Calculated properties

Nb₂Bi in P4/nmm, no. 129 by r²SCAN -> computed bandgap 0.0 eV
KClO₃ in Pnma, no. 62 by HSE06 -> computed bandgap 7.3 eV [experiment: KClO3 (P21/m): band gap 8.0 eV (reflection and photoemission yield spectra)]
Sc₃AsSe₂Br₂ in Immm, no. 71 by HSE06+D3 -> computed bandgap 1.0 eV
Sr(SCN)₂ in C2/c, no. 15 by TASK -> computed bandgap 5.1 eV
CsZnP in P-6m2, no. 187 by r2SCAN+rVV10 -> computed bandgap 1.1 eV
NaSr₂ReO₆ in I4/m, no. 87 by HSE06 -> computed bandgap 3.5 eV
paraelectric SbSI in Pnma, no. 62 by HSE06 -> computed bandgap 2.3 eV [experiment: band gap 1.88 eV]
CsGaH4 in F-43m by HSE06 -> computed bandgap 5.8 eV
Tl₂PdSe₂ in Pbam, no. 55 by HSE06 -> computed bandgap 0.2 eV
RbMgAs in P4/nmm, no. 129 by HSE06 -> computed bandgap 1.8 eV
LiGaSe₂ in I-42d, no. 122 by HSE06 -> computed bandgap 3.2 eV [experiment: band gap 3.3 eV (powder, diffuse reflectance)]
PbFCl-type BaHBr by HSE06 -> computed bandgap 4.2 eV